| crystal | symmetry | case | experiment | theory | vacuum work function [eV] |
|---|---|---|---|---|---|
| W2MoSi6(001) | No. 21 | 6.6 Å slab | - | r2SCAN+rVV10 | 4.27 |
| NiSi | - | (001) thin film, thickness ~8 Å, Ge replacing the outermost Si atoms | - | PBE | 4.51 |
| hcp Ru | P63/mmc | (0001) surface, 4.3 Å film | work function = 5.51 eV ((0001) face) | PBEsol | 5.13 |
| TaNbRu2(110) | No. 123 | 6.4 Å slab | - | PBEsol | 4.63 |